triclinic TaBiO4, substitutional Nb impurity at the Bi site (site 1 of 2), substituted fraction x = 1/4 | HSE06 (remark: doubtful: differences from other cells or methods may come from unequal k-meshes, smearings or other settings) | maximum site-projected spin moment: 1.174 μB
ZnCu3F8 in No. 8, substitutional Ag impurity at the Cu site (site 2 of 3), substituted fraction x = 1/9 | PBEsol | maximum site-projected spin moment: 0.767 μB
VCuK2S4 in No. 70, (100) surface, 5.3 Å thick | PBEsol | maximum site-projected spin moment: 1.620 μB
Ga4InTe7 in No. 31, neutral Te vacancy (site 3 of 4), 24-atom simulation cell | r²SCAN | maximum site-projected spin moment: 0.239 μB
K2NiF4-type VSr2O4, (100) surface, 3.8 Å thick | HSE06 | maximum site-projected spin moment: 0.810 μB
In2Ge2O7 in No. 227, substitutional Ru impurity at the Ge site, substituted fraction x = 1/8 | HSE06 (remark: doubtful: differences from other cells or methods may come from unequal k-meshes, smearings or other settings) | maximum site-projected spin moment: 1.377 μB
MoVF6 in No. 148, (10-10) surface, 7.4 Å thick | HSE06 | maximum site-projected spin moment: 1.992 μB
MoBaF6 in No. 148 | HSE06 | maximum site-projected spin moment: 1.738 μB
AgCuF6 in R-3, (11-20) surface, 7.9 Å film | PBEsol (remark: doubtful) | maximum site-projected spin moment: 0.000 μB
M-TaYO4 in No. 15, substitutional As impurity at the O site (3-fold site), substituted fraction x = 1/16 | DD-PBE0 (remark: doubtful: differences from other cells or methods may come from unequal k-meshes, smearings or other settings) | maximum site-projected spin moment: 0.316 μB
VZnO3 in No. 63 | HSEsol | maximum site-projected spin moment: 0.786 μB
MgMnIn4S8 in R3m | SCAN+rVV10 | maximum site-projected spin moment: 4.364 μB
AlScO3 perovskite, substitutional Hf impurity at the Al site, substituted fraction x = 1/8 | r²SCAN (remark: doubtful: differences from other cells or methods may come from unequal k-meshes, smearings or other settings) | maximum site-projected spin moment: 0.161 μB
Cd2CuP2O8 in P-1, (001) surface, 6.5 Å film | TM | maximum site-projected spin moment: 0.644 μB
BiY2O2 in No. 139, substitutional Ru impurity at the Y site, substituted fraction x = 1/10 | r²SCAN (remark: doubtful: differences from other cells or methods may come from unequal k-meshes, smearings or other settings) | maximum site-projected spin moment: 1.556 μB
MnLa2MgO6 in No. 148 | r²SCAN | maximum site-projected spin moment: 2.597 μB
Eu2O2S in No. 164 | HISS | maximum site-projected spin moment: 5.946 μB
FeOBr in No. 13 | vdW-DF-cx | maximum site-projected spin moment: 3.672 μB
WNiO4 in No. 14 | TASK | maximum site-projected spin moment: 1.683 μB; vs experiment: WNiO4 (P2/c): ordered moment 2.25 μB (for Ni, by neutron diffraction, on a single crystal)
VMo3Se8 in No. 187 | r2SCAN+rVV10 | maximum site-projected spin moment: 1.090 μB
AgC2N3 in No. 62, substitutional Te impurity at the Ag site, substituted fraction x = 1/8 | PBEsol | maximum site-projected spin moment: 0.177 μB
Ca5SrSe6 in No. 12, substitutional As impurity at the Se site (site 1 of 2), substituted fraction x = 1/18 | r2SCAN+rVV10 (remark: doubtful: differences from other cells or methods may come from unequal k-meshes, smearings or other settings) | maximum site-projected spin moment: 0.546 μB
TiVO4, (110) film, about 14 Å thick ({112} on the underlying tetragonal axes), with Se for the outermost O | PBEsol | maximum site-projected spin moment: 0.969 μB
EuFCl in No. 129 | r²SCAN | maximum site-projected spin moment: 6.848 μB
wolframite-type WZnO4, substitutional Re impurity at the W site, substituted fraction x = 1/4 | r²SCAN (remark: doubtful: differences from other cells or methods may come from unequal k-meshes, smearings or other settings) | maximum site-projected spin moment: 0.446 μB
haydeeite (MgH6Cu3O6Cl2) | HLE17 | maximum site-projected spin moment: 0.587 μB
CrRbF6 in No. 148, (11-20) surface, 7.5 Å thick | rMS-RPBEl | maximum site-projected spin moment: 0.965 μB
triclinic CuWO4 in P-1 | r²SCAN (remark: not the ground state) | maximum site-projected spin moment: 0.705 μB; vs experiment: ordered moment 0.67 μB (for Cu)
ReCoSr2O6 in No. 14, (010) surface, 11.0 Å thick | PBEsol (remark: not the ground state) | maximum site-projected spin moment: 2.232 μB
In2FeSe4 in No. 121, (101) surface, 10.3 Å thick | HSE06 | maximum site-projected spin moment: 3.508 μB
MnBaP2S8 in No. 147 | r²SCAN | maximum site-projected spin moment: 3.170 μB
Li2UBr6 in C2/m | PBEsol+SOC | maximum site-projected spin moment: 1.624 μB | magnitude of the largest atomic orbital magnetic moment: 3.291 μB